First-principles data

1. hcp Co (P6_3/mmc), (0001) in-plane biaxial strain of +3.6%, no out-of-plane cell relaxation: DFT (r2SCAN) (remark: doubtful: the result may have an error that comes from the set-up or the analysis; without LO-TO splitting) highest Γ-point phonon frequency 102 cm^-1
2. TiCu (P-6m2): EAM (force field) (remark: doubtful: it relaxed to a cell whose proportions differ from the given one's by over 8%; without LO-TO splitting) highest Γ-point phonon frequency 282 cm^-1
3. fluorite-type SrCl2, -2% biaxial strain parallel to (001): DFT-PBEsol (remark: without LO-TO splitting) highest Γ-point phonon frequency 196 cm^-1
4. Cd2BiAsTe6 (P31m): MACE-MPA-0 (machine-learned potential) (remark: without LO-TO splitting) highest Γ-point phonon frequency 189 cm^-1
5. ZrSi3O8 (Cmmm), on the lattice of GeSi3O8: DFT-PBEsol (remark: without LO-TO splitting) highest Γ-point phonon frequency 1041 cm^-1
6. NbWO5 (I4mm): CHGNet 0.3.0 (machine-learned potential) (remark: without LO-TO splitting) highest Γ-point phonon frequency 1087 cm^-1
7. fluorite-type LaH2, under uniaxial strain of +0.75% in the [001] direction: DFT-PBEsol (remark: without LO-TO splitting) highest Γ-point phonon frequency 962 cm^-1
8. Ni6AuCu2Sn3 (Immm): MACE-MPA-0 (machine-learned potential) (remark: without LO-TO splitting) highest Γ-point phonon frequency 222 cm^-1
9. CdZnSSe (P3m1): vdW-DF (remark: without LO-TO splitting) highest Γ-point phonon frequency 323 cm^-1
10. LuTaO4 (Pnc2): DFT-PBEsol (remark: without LO-TO splitting) highest Γ-point phonon frequency 820 cm^-1
11. Ba2AlNbO6 (Fm-3m): SevenNet-0+D3(BJ) (machine-learned potential) (remark: without LO-TO splitting) highest Γ-point phonon frequency 748 cm^-1
12. ZB GaAs, +2% [111] uniaxial strain, lateral dimensions fixed: DFT-PBE (remark: without LO-TO splitting) highest Γ-point phonon frequency 251 cm^-1 [measured: unstrained GaAs (F-43m): highest zone-centre phonon 267.5 cm⁻¹ (zone-centre TO phonon)]